DFT results

Calculations on MgLaRbO3 (space group Imm2) (P = 2 GPa) with GGA-PBE yield a theoretical smallest direct gap of 2.129 eV.
With PET-OMat-S (machine-learned potential), we obtain for RuRh (space group R-3m) (-2.25% biaxial strain in the (11-20) plane) an energy relative to the unstrained cell of 27.09 meV/atom and a mean in-plane stress, positive in tension of -14.44 GPa.
Calculations on TaScO4 (space group P-4m2) with HSE06 hybrid DFT yield a theoretical smallest direct gap of 4.363 eV.
Calculations on VCdO3 (space group Cmcm) with vdW-DF yield a largest spin moment on one atom of 0.977 μB.
With GGA-PBE, we obtain for a freestanding sheet of GeYSbTe4 a mean distance to the nearest neighbour of 2.996 Å, a height between the outermost atoms of 10.77 Å, a lattice constant a of 4.318 Å and a mean distance from the Y site to its 6 nearest neighbours of 3.099 Å.
Calculations on Re2MoTa (space group P2/m) with WC yield a density of states within about 0.2 eV of the Fermi level of 0.792 states/eV per atom and a mean Fermi velocity of 5.348 10⁵ m/s.
With PW91, we obtain for hexagonal WSi2 (space group P6_222) (remark: doubtful: the gap is so narrow that the bands may be crossed or inverted) a theoretical smallest direct gap of 0.666 eV.
Calculations on AgGaSeS (space group I212121) (-1% biaxial strain in the (001) plane) with DFT-LDA yield a theoretical band gap of 0.5 eV. Experiment gives AgGaSeS (alloy, I-42d) a band gap of 2.33 eV (nanostructure, UV-vis absorption edge extrapolation).
Calculations on Pd6Si2Ge (space group P3) with SevenNet-0 (machine-learned potential) (remark: doubtful: it relaxed to a cell whose proportions differ from the given one's by over 8%) yield a bulk modulus of 153 GPa.
With GGA-PBE, we obtain for TlCsI2 (space group P-3m1) an energy of formation of -1.2 eV/atom.
Calculations on B12PbSn (space group P4/mmm) with GLLB-SC (remark: doubtful) yield a hole mass (harmonic mean over directions) of 0.318 m_e.
With PW91, we obtain for BiCu3 (space group Fm-3m) a density of states within about 0.2 eV of the Fermi level of 0.339 states/eV per atom and a mean Fermi velocity of 7.888 10⁵ m/s.
Calculations on In2GaBN4 (space group Cm) (P = 6 GPa) with rSCAN yield a mean electron mass of 0.14 m_e.
Calculations on a freestanding sheet of PdTe2 with WC (remark: doubtful) yield a mean electron mass of 1.28 m_e.
With GGA-PBEsol, we obtain for BaCd2PAs (space group P4mm) (remark: doubtful: the gap is so narrow that the bands may be inverted) a mean electron mass of 0.20 m_e.
Calculations on GaAl2N3 (space group P3m1) (+1% uniaxial strain along [0001]) with GGA-PBE yield a mean electron mass of 0.23 m_e.
Calculations on NbTe2 (space group R3m) with vdW-DF-cx yield a resistivity times mean free path, ρλ (in the basal plane) of 13.48 10⁻¹⁶ Ω m² and a resistivity times mean free path, ρλ (along c) of 171.0 10⁻¹⁶ Ω m².
Calculations on ordered In0.5Ga0.25Al0.25N (space group Pm) (+1% [010] uniaxial strain) with r2SCAN meta-GGA yield a hole mass (harmonic mean over directions) of 0.393 m_e, an energy relative to the unstrained cell of 0.802 meV/atom and a uniaxial stress, positive in tension of 2.071 GPa.
Calculations on Ti2WHfO8 (space group C222) (+1% isotropic strain within the (001) plane) with PET-OMat-S (machine-learned potential) yield a volume of 13 Å³/atom.
Calculations on alpha-Ta with SCAN yield a density of states within about 0.2 eV of the Fermi level of 1.290 states/eV per atom and a mean Fermi velocity of 6.264 10⁵ m/s.
Calculations on Al2In4B2Sb3As5 (space group Amm2) (shear strain of +1.12% between the [100] and [010] directions) with DFT-LDA yield an energy relative to the unstrained cell of 0.201 meV/atom and a shear stress of 0.240 GPa.
With MACE-MPA-0 (machine-learned potential), we obtain for ordered ScGa0.5Al0.5O3 (space group P-6m2) an energy of formation of -3.1 eV/atom.
With RPBE+D3, we obtain for a freestanding sheet of Bi2Te3 (uniaxial ε = +3% along the shortest lattice translation) an ionization energy of 5.3 eV.
Calculations on GeFe2O4 (space group Fd-3m) (-1.6% uniaxial strain along [111]) with CHGNet 0.3.0 (machine-learned potential) yield an energy relative to the unstrained cell of 0.948 meV/atom and a uniaxial stress, positive in tension of -1.612 GPa.